DFT results

HSE06 hybrid DFT run on Sn₄O₅ [I4/m] finished: ΔHf = -0.80 eV atom⁻¹
SevenNet-l3i5 (machine-learned potential) run on NaTaO₃ [Cmmm] finished: ΔHf = -2.58 eV atom⁻¹; vs experimental value: NaTaO3 (orthorhombic perovskite, Pnma): formation enthalpy = -1378 kJ/mol (powder, 298 K, oxide melt solution calorimetry with thermochemical cycle)
r2SCAN meta-GGA run on MgHg₂ZnS₄ [P3m1] finished: ΔHf = -0.75 eV atom⁻¹
r2SCAN+rVV10 run on Zr3TiF8 [R3m] (remark: doubtful: it includes the strain energy of another functional's geometry) finished: ΔHf = -3.17 eV atom⁻¹
rev-vdW-DF2 run on Sn₂S₃Te [Pm] finished: ΔHf = -0.32 eV atom⁻¹
WC run on RhIn₂ [Fm3̄m] finished: ΔHf = -0.32 eV atom⁻¹
DFT (PBEsol) run on FeCu₃Si₆N₆ [P3̄1m] finished: ΔHf = 0.67 eV atom⁻¹
r2SCAN meta-GGA run on LuTi₂TaO₈ [I4̄m2] finished: ΔHf = -3.27 eV atom⁻¹